Crystal & Symmetry & System & Theory & Calculated energy gap [eV] & observed \\
\hline
antiperovskite Sr₃SnO & - & - & r²SCAN50+SOC & 1.84 & - \\
Mg₂Hg₃Se₃Te₂ & #160 & - & DFT (LDA) & 0.00 & - \\
Rh (metallic rhodium) & #194 & (0001) in-plane biaxial strain of -2% & HSE03 & 0.00 & unstrained Rh (Fm-3m): band gap 0 eV (a metal, no gap) \\
Ga₄TeSeS₂ & #8 & (100) in-plane biaxial strain of -1% & DFT (LDA) & 0.93 & - \\
Y₂MoAl₃ & #166 & cell parameters taken from Sc₂MoAl₃ & DFT-HSE06 & 0.00 & - \\
Rb2NaLiSe2 & P-4m2 & - & GW (G0W0@r²SCAN) & 4.08 & - \\
Sb2S2Se & R-3m & at 3 GPa & r²SCANh & 0.77 & Sb2S2Se (alloy, Pnma): band gap 1.42 eV (film, optical transmission) \\
Zr₂TiAg₃Zn₃In₃ & #35 & - & DFT-HSE06 & 0.00 & - \\
CuSc₄AlTe₈ & #111 & - & DFT-HSE06 & 1.87 & - \\
Mg₂HgZnS₄ & #156 & pressurized to 1 GPa & DFT-HSE06 & 2.18 & - \\
RbNaCdTe₂ & #119 & - & DD-r²SCANH & 2.28 & - \\
Ti3Zn2Ga & P4/mmm & - & HSEsol & 0.00 & - \\